Simulation summary

We ran r2SCAN on LaTaO4 (P-4m2) and found that its hole conductivity effective mass (directional harmonic mean) is 6.834 m_e.
We ran GLLB-SC on GaInN2 (Cm) (-0.5% uniaxial strain along [010]) and found that its conduction-band effective mass is 0.10 m_e.
When a 2D form of TiHfSe2Te2 (-1% biaxial strain in its plane) is calculated with PBE (remark: doubtful), the vacuum work function is 4.9 eV.
We ran MACE-MPA-0 (machine-learned potential) on hafnium titanate (C2/m) (-1.2% biaxial strain in the (001) plane) and found that its strain energy is 2.825 meV/atom and its ⟨σ∥⟩ (tension positive) is -2.911 GPa.
We ran LDA on Ag2CuCo (P4/mmm) and found that its computed band gap is 0.0 eV.
When HfZrGeN (R3m) (-3% uniaxial strain along [0001]) is calculated with PBEsol (remark: doubtful), the strain energy is 6.068 meV/atom.
When Pb2SnNb3O9 (P4/mmm) is calculated with PBEsol, the ΔHf is -2.0 eV/atom.
We ran PET-MAD-S 1.6 (machine-learned potential) on HfTa2Nb2C5 (R-3m) and found that its second-order elastic constant C44 is 203.5 GPa.
We ran AM05 on AlGaNP (Pmm2) (-1% biaxial strain in the (001) plane) (remark: doubtful) and found that its DOS near EF (about ±0.2 eV) is 0.061 states/eV per atom.
When Ca2TiGeAs4 (I-4) is calculated with PET-OMAD-S (machine-learned potential), the ΔHf is -0.6 eV/atom.
We ran PBEsol on Zr2PbSnO6 (Pmm2) and found that its hole conductivity effective mass (directional harmonic mean) is 0.546 m_e.
When V2HgS4 (Fd-3m) is calculated with r2SCAN, the DOS near EF (about ±0.4 eV) is 0.656 states/eV per atom, the spin polarization around the Fermi energy is 98.77 % and the maximum atom-resolved spin moment is 1.905 Bohr magnetons.
We ran optB86b-vdW on a sheet of HfZrS4 and found that its hole conductivity effective mass (directional harmonic mean) is 0.260 m_e.
We ran PBE+D3(BJ) on Mo4S4SeTe3 (Cm) and found that its ΔHf is -0.6 eV/atom.
We ran r2SCAN on TaNbCo6Al4 (Pmm2) and found that its DOS near EF (about ±0.4 eV) is 0.374 states/eV per atom, its spin polarization around the Fermi energy is 64.06 % and its maximum atom-resolved spin moment is 1.056 Bohr magnetons.
When Hf2PbCaO6 (Amm2) is calculated with r2SCAN, the conduction-band effective mass is 0.77 m_e.
We ran PBEsol on Ir2LaSi2 (I4/mmm) and found that its ρλ along the c-axis is 11.04 10⁻¹⁶ Ω m².
When ZrHf3O8 (P1) (+1.5% biaxial strain in the (001) plane) is calculated with MACE-MPA-0 (machine-learned potential), the volume per atom is 12 Å³/atom.
We ran r2SCAN on GaAgPtIn (F-43m) (remark: doubtful: it includes the strain energy of another functional's geometry) and found that its ΔHf is 0.0 eV/atom.
We ran r2SCAN on hexagonal nickel selenide and found that its volume per atom is 15 Å³/atom. In experiments on NiSe (P63/mmc), the volume is 15.51 Å³/atom (diffraction).
When wurtzite cadmium sulfide (+2% uniaxial strain along [11-20]) is calculated with PBEsol, the strain energy is 1.424 meV/atom and the uniaxial stress (+ tensile, − compressive) is 0.985 GPa.
When shandite Sn2Co3S2 (no spin) is calculated with PBE, the volume per atom is 16 Å³/atom. In experiments on Sn2Co3S2 (R-3m), the volume is 15.54 Å³/atom (diffraction).
We ran PBEsol on ReCrBa2O6 (Fm-3m) (remark: doubtful) and found that its calculated density is 8.174 g cm⁻³, its average nearest-neighbor distance is 2.141 Å, its lattice parameter a is 7.909 Å and its average Ba-site bond length (12 nearest neighbors) is 2.796 Å.
We ran HSE06@PBE on Li2HOCl (Pnma) (+2.4% biaxial strain in the (001) plane, other dimensions held) and found that its computed band gap is 6.8 eV.